DFT results

In the lab, unstrained YPt3 (Pm-3m) shows a volume of 16.84 Å³/atom (diffraction). When L12 YPt3 (space group Pm-3m, No. 221) ((001) plane strained biaxially by +2%) is calculated with DFT-r2SCAN, the volume is 17.5 Å³ per atom.
When unstrained ZnS (P63mc) is measured, the electron mass is 0.28 m_e (experimental value quoted from Madelung's 1992 compilation). When hexagonal ZnS ((11-20) plane strained biaxially by -3%) is calculated with DFT-PBEsol, the mean electron effective mass is 0.18 electron masses.
When GaAlP2 (space group R3m) is calculated with DFT-r2SCAN, the hole mass (harmonic mean over directions) is 0.283 m_e.
When CaC2 (space group I4/mmm, No. 139) ((100) plane strained biaxially by +2.4%) is calculated with DFT-PBEsol, the lowest optical phonon at the zone centre (negative if imaginary) is 227.0 cm⁻¹.
We ran DFT-r2SCAN on tetragonal YC2 (+1.5% shear deformation between [001] and [100]) and found that its density of states within about 0.2 eV of the Fermi level is 0.241 states/eV per atom, its mean Fermi velocity is 9.726 10⁵ m/s, its Drude plasma energy (mean over directions) is 7.126 eV and its resistivity times mean free path, ρλ (mean over directions) is 10.40 10⁻¹⁶ Ω m².
When GaAlN2 (space group R3m, No. 160) ((0001) plane strained biaxially by -0.8%) is calculated with DFT-PBEsol, the mean electron effective mass is 0.23 electron masses.
Experiment gives unstrained BaS (Fm-3m) a volume of 32.58 Å³/atom (diffraction). When NaCl-type BaS ((001) plane strained biaxially by -2%) is calculated with PBE+D3(BJ), the volume is 31.3 Å³ per atom.
We ran rSCAN on RbKF2 (space group P4/mmm) and found that its mean electron effective mass is 0.51 electron masses.
We ran DFT-r2SCAN on NaCl-type CsF (at a pressure of 6 GPa) and found that its calculated smallest direct gap is 5.921 eV.
Experimentally, TiO2 (I41/amd) has a volume of 11.35 Å³/atom (298 K, diffraction). We ran DFT-PBEsol on anatase (TiO2) and found that its volume is 11.4 Å³ per atom.
When GaAl2PAs2 (space group P3m1) is calculated with PET-OMat-S (machine-learned potential), the formation energy is -0.47 eV per atom.
We ran optB88-vdW on Pt5AlP (space group P4/mmm, No. 123) and found that its volume is 15.5 Å³ per atom.
When antifluorite Rb2S (space group Fm-3m, No. 225) is calculated with DFT-HSE06, the calculated smallest direct gap is 3.429 eV.
In the lab, ZnCu (Pm-3m) shows a volume of 12.77 Å³/atom (diffraction). We ran SevenNet-0 (machine-learned potential) on ZnCu (space group Pmma, No. 51) and found that its volume is 13.0 Å³ per atom.
When TiMo2Pt (space group P4_2/mmc, No. 131) is calculated with PET-MAD-S 1.6 (machine-learned potential), the shear modulus (Hill average) is 73.28 GPa, the Young's modulus (Hill average) is 196.5 GPa, the elastic constant C11 is 349.2 GPa, the elastic constant C12 is 134.2 GPa, the elastic constant C13 is 146.7 GPa and the elastic constant C33 is 301.2 GPa.
We ran optB88-vdW on CaZn5 (space group P6/mmm, No. 191) and found that its volume is 16.9 Å³ per atom.
As measured, unstrained MgF2 (P42/mnm) has a highest zone-centre phonon of 515 cm⁻¹ (polarized Raman scattering at room temperature). We ran DFT-PBEsol on rutile MgF2 (under uniaxial strain of -2% in the [001] direction) (remark: without LO-TO splitting) and found that its highest zone-center phonon frequency is 506 cm⁻¹.
We ran PET-OMat-S (machine-learned potential) on CoB (space group Pm-3m) (remark: without LO-TO splitting) and found that its highest zone-center phonon frequency is 332 cm⁻¹.
Measurements on unstrained GaN (P63mc) find a band gap of 3.45 eV (298 K, direct). We ran r²SCANh on wurtzite GaN (under uniaxial strain of -3% in the [0001] direction) and found that its calculated smallest direct gap is 3.141 eV.
When Ta2NbN3 (space group R32, No. 155) is calculated with MACE-MPA-0 (machine-learned potential), the elastic constant C44 is 124.8 GPa, the Poisson's ratio (Hill average) is 0.315, the longitudinal speed of sound in a polycrystal is 7.108 km/s, the transverse speed of sound in a polycrystal is 3.696 km/s and the elastic Debye temperature is 555.2 K.
When ZnCd3Te4 (space group P-43m, No. 215) is calculated with DFT-PBEsol, the bulk modulus is 44 GPa.
When ScGaN2 (space group R-3m) is calculated with GW (G₀W₀@PBE), the calculated band gap is 2.60 eV.
When LiRhGa2 (space group Fm-3m, No. 225) is calculated with PET-OMAD-S (machine-learned potential) (remark: without LO-TO splitting), the highest zone-center phonon frequency is 387 cm⁻¹.
When Rb (Im-3m) is measured, the band gap is 0 eV (a metal, no gap). When Rb (space group Im-3m, No. 229) is calculated with PW91, the calculated band gap is 0.00 eV.